DFT results

crystal, space group, system, theory, remark, result, observed
Ni4GeSi, C2/m, -, PET-OMat-S (machine-learned potential), doubtful, average volume per atom 13 A^3/atom, -
SrCu2O3, Cmmm, -, PBEsol, -, average volume per atom 13 A^3/atom, -
ZnHg3S3Te, Pmm2, -, PBEsol, -, average volume per atom 21 A^3/atom, -
GaAl3O6, Cm, biaxially strained by +1.5% in the (001) plane, HSE06@PBE, -, calculated E_gap 5.5 eV, "GaAl3O6 (alloy, R-3c): band gap = 7.88 eV (film, XPS energy-loss onset)"
HfZr2S6, P-3m1, -, LDA, -, average volume per atom 18 A^3/atom, -
Hg2SeTe, R3m, lattice parameters set to Cd2SeTe values, r²SCAN, -, mean nearest-neighbour (NN) spacing 2.704 angstrom; average nearest-neighbor distance at the 4-coordinate Hg site 2.750 angstrom, -
GaSn, Imm2, "under biaxial strain of +2% in the (001) plane, other dimensions fixed", PBE, -, DOS near EF (about ±0.2 eV) 0.516 states/eV per atom; E(ε) − E(0) 5.860 meV per atom; average in-plane stress (tensile positive) 1.863 GPa, -
Zn4SSe2Te, Pmm2, "+2% [100] uniaxial strain, lateral dimensions fixed", PBEsol, -, mean nearest-neighbour (NN) spacing 2.445 angstrom; shortest bond length from Zn to its first coordination sphere 2.377 angstrom; longest Zn bond length in the first coordination shell 2.596 angstrom, -
LiAuPbN2, P-4m2, -, PBEsol, -, calculated density 9.844 g cm⁻³; mean nearest-neighbour (NN) spacing 2.280 angstrom; lattice constant a 3.889 angstrom; unit-cell edge length c 4.898 angstrom; average nearest-neighbor distance at the 6-coordinate Au site 2.369 angstrom, -
Ge3C, P3m1, -, PBEsol, without LO-TO splitting, top zone-centre optical mode 610 1/cm, -
NiO, -, ultrathin sheet, r²SCAN, doubtful, DOS near EF (about ±0.2 eV) 0.352 states/eV per atom, -
cubic perovskite MgTiO3, -, -, PBE, -, me* 0.31 m₀, -
BaSrPdO3, Imm2, at a pressure of 3 GPa, PET-OMat-S (machine-learned potential), -, average volume per atom 16 A^3/atom, -
Sb, Fm-3m, -, PET-MAD-S 1.6 (machine-learned potential), -, single-crystal elastic constant C11 40.06 GPa; single-crystal elastic constant C12 62.15 GPa; single-crystal elastic constant C44 4.57 GPa, -
CsGaRe2O6, P4/mmm, -, PBE, -, net magnetic moment μ 0.0 μB per atom, -
La2ScAlO6, P-6m2, -, PBEsol, without LO-TO splitting, top zone-centre optical mode 857 1/cm, -